SrSbO₂Cl (space group Cmcm); r2SCAN; lattice parameter along the a axis 5.677 angstrom; b 12.15 angstrom; c-axis lattice parameter 5.455 angstrom
AgCuHgGeTe₄ (space group I4̄); r2SCAN; lattice parameter along the a axis 6.332 angstrom; c-axis lattice parameter 12.13 angstrom
Y₆Rh₅Cu (space group Cmmm); r2SCAN; lattice parameter along the a axis 4.809 angstrom; b 14.47 angstrom; c-axis lattice parameter 6.921 angstrom; D_calc 7.665 g cm⁻³; avg. NN distance rNN 2.951 angstrom; shortest interatomic distance 2.944 angstrom
Cs₄Au₂AsSb (space group Amm2); HSE06; lattice parameter along the a axis 7.089 angstrom; b 11.48 angstrom; c-axis lattice parameter 7.959 angstrom
SrCu2O3 (space group Cmmm), Sc substituting for Sr, 1 in 9; r2SCAN; lattice parameter along the a axis 3.936 angstrom; b 11.41 angstrom; c-axis lattice parameter 3.443 angstrom; mean dopant–neighbour distance over the 8 closest atoms 2.346 angstrom; ΔV/V (per-atom volumes) -2.312 %
CeNi₂ (space group Fd3̄m), Ce-site Gd (GdCe), 1 in 8; PBEsol; lattice parameter along the a axis 7.066 angstrom; mean dopant–neighbour distance over the 16 closest atoms 2.971 angstrom; ΔV/V (per-atom volumes) 0.173 %
Cd₂SSe (space group Pmm2), S-site Bi (BiS) (site 2 of 2), 1 in 6; r2SCAN; lattice parameter along the a axis 4.279 angstrom; b 12.74 angstrom; c-axis lattice parameter 6.181 angstrom; mean dopant–neighbour distance over the 4 closest atoms 2.832 angstrom; ΔV/V (per-atom volumes) 3.530 %
TiAl₂ (space group P6₃/mmc), Ti-site Mn (MnTi), 1 in 12; r2SCAN; lattice parameter along the a axis 5.117 angstrom; c-axis lattice parameter 8.365 angstrom; mean dopant–neighbour distance over the 16 closest atoms 3.042 angstrom; ΔV/V (per-atom volumes) 0.001 %
inverse trirutile WV₂O₆, vanadium-site Pd (Pd(V)), 1 in 8; r2SCAN; lattice parameter along the a axis 4.648 angstrom; c-axis lattice parameter 8.874 angstrom; mean dopant–neighbour distance over the 6 closest atoms 2.160 angstrom; ΔV/V (per-atom volumes) 1.265 %
CoTi₂Se₄, (110) surface slab, about 10 Å thick; PBEsol; lattice parameter along the a axis 5.999 angstrom; b 6.683 angstrom; avg. NN distance rNN 2.396 angstrom; thickness between the outermost atoms 9.347 angstrom
AlB2-type TaB2 (space group P6/mmm), Al substituting for Ta, 25% Al; r2SCAN; lattice parameter along the a axis 3.029 angstrom; c-axis lattice parameter 3.387 angstrom; mean dopant–neighbour distance over the 12 closest atoms 2.423 angstrom; ΔV/V (per-atom volumes) -1.476 %
Sc₂CF₂ (space group P3̄m1), C-site Si (SiC), 25% Si; HSE06+D3; lattice parameter along the a axis 3.458 angstrom; c-axis lattice parameter 6.149 angstrom; mean dopant–neighbour distance over the 6 closest atoms 2.498 angstrom; ΔV/V (per-atom volumes) 0.951 %
Ti₃CrC₄ (space group R3̄m), Ti-site Sc (ScTi) (site 2 of 2), 1 in 12; PBEsol; lattice parameter along the a axis 2.998 angstrom; c-axis lattice parameter 29.38 angstrom; mean dopant–neighbour distance over the 6 closest atoms 2.197 angstrom; ΔV/V (per-atom volumes) 1.295 %
HfZr₂Ti₃N₆ (space group P2/m); r2SCAN; lattice parameter along the a axis 5.418 angstrom; b 3.131 angstrom; c-axis lattice parameter 7.668 angstrom
orthorhombic BaSiO₃, Si-site Ge (GeSi), 25% Ge; HSE06; lattice parameter along the a axis 4.593 angstrom; b 5.661 angstrom; c-axis lattice parameter 12.65 angstrom; mean dopant–neighbour distance over the 4 closest atoms 1.755 angstrom; ΔV/V (per-atom volumes) 1.595 %
HfMo2O8 (space group P-3m1); r²SCAN+rVV10; lattice parameter along the a axis 5.884 angstrom; c-axis lattice parameter 5.517 angstrom; D_calc 5.004 g cm⁻³; avg. NN distance rNN 1.782 angstrom; average interlayer spacing 5.517 angstrom
Ti₄N₂AsSb (space group P6̄m2), As-site Si (SiAs), 1 in 4; r2SCAN; lattice parameter along the a axis 3.209 angstrom; c-axis lattice parameter 12.26 angstrom; mean dopant–neighbour distance over the 6 closest atoms 2.615 angstrom; ΔV/V (per-atom volumes) -0.252 %
YRh₂Zn₃ (space group P6/mmm), Rh-site Ru (RuRh), 1 in 12; r2SCAN; lattice parameter along the a axis 5.247 angstrom; c-axis lattice parameter 4.150 angstrom; mean dopant–neighbour distance over the 6 closest atoms 2.574 angstrom; ΔV/V (per-atom volumes) 0.007 %
CuFeBr₂I₂ (space group P1); HSE06; lattice parameter along the a axis 6.304 angstrom; b 6.342 angstrom; c-axis lattice parameter 6.949 angstrom
O1-NiO₂ (space group P3̄m1), Ni-site Sn (SnNi), 1 in 9; r²SCAN+D3(BJ); lattice parameter along the a axis 2.823 angstrom; mean dopant–neighbour distance over the 6 closest atoms 2.041 angstrom; ΔV/V (per-atom volumes) 5.159 %
Hf₃ZnO (space group Cmcm), Zn-site Ni (NiZn), 1 in 6; r2SCAN; lattice parameter along the a axis 3.350 angstrom; b 11.02 angstrom; c-axis lattice parameter 8.692 angstrom; mean dopant–neighbour distance over the 8 closest atoms 2.733 angstrom; ΔV/V (per-atom volumes) -0.792 %
Hf6CoGa2 (space group P-62m), Mo substituting for Hf (13-fold site), 5.56% Mo; r2SCAN; lattice parameter along the a axis 7.683 angstrom; c-axis lattice parameter 3.307 angstrom; mean dopant–neighbour distance over the 13 closest atoms 3.061 angstrom; ΔV/V (per-atom volumes) -1.538 %
ZrRh₂Cu (space group P4/mmm); r2SCAN; lattice parameter along the a axis 4.012 angstrom; c-axis lattice parameter 3.667 angstrom
MnFePtNi₅ (space group Pmmm), Mn-site vanadium, 1 in 4; r2SCAN; lattice parameter along the a axis 3.590 angstrom; b 5.103 angstrom; c-axis lattice parameter 5.120 angstrom; mean dopant–neighbour distance over the 12 closest atoms 2.538 angstrom; ΔV/V (per-atom volumes) -0.113 %
AcAlS₃ (space group C2/m); r2SCAN; lattice parameter along the a axis 12.12 angstrom; b 8.988 angstrom; c-axis lattice parameter 4.521 angstrom
EuPtGe (space group P2₁3); PBEsol; lattice parameter along the a axis 6.465 angstrom [experiment: a = 6.551 Å (diffraction)]
GaAl2PSb2 (space group Cm), S substituting for P, 1 in 6; r2SCAN; lattice parameter along the a axis 13.85 angstrom; b 4.221 angstrom; c-axis lattice parameter 5.894 angstrom; mean dopant–neighbour distance over the 4 closest atoms 2.479 angstrom; ΔV/V (per-atom volumes) 0.158 %
Ir₂NiGa (space group Fm3̄m), Ir-site Ru (RuIr), 1 in 16; r2SCAN; lattice parameter along the a axis 5.956 angstrom; mean dopant–neighbour distance over the 8 closest atoms 2.564 angstrom; ΔV/V (per-atom volumes) -0.058 %
Rh₇Co₂ (space group P3̄1m); r2SCAN (remark: not the ground state); lattice parameter along the a axis 4.608 angstrom; c-axis lattice parameter 6.518 angstrom
ZrSiS (space group P4/nmm); r2SCAN; lattice parameter along the a axis 3.555 angstrom; c-axis lattice parameter 8.120 angstrom [experiment: a = 3.55 Å (tetragonal)]
gamma-Mg₂GeO₄, O-site Br (BrO), 1 in 32; HSE06; lattice parameter along the a axis 8.343 angstrom; mean nearest-neighbor distance dNN of the dopant site 2.474 angstrom; ΔV/V (per-atom volumes) 3.512 %
Fe₃Se₄ (space group R3̄), Se-site P (PSe) (4-fold site), 1 in 16; PBEsol; lattice parameter along the a axis 8.959 angstrom; c-axis lattice parameter 10.10 angstrom; mean dopant–neighbour distance over the 4 closest atoms 2.221 angstrom; ΔV/V (per-atom volumes) -1.515 %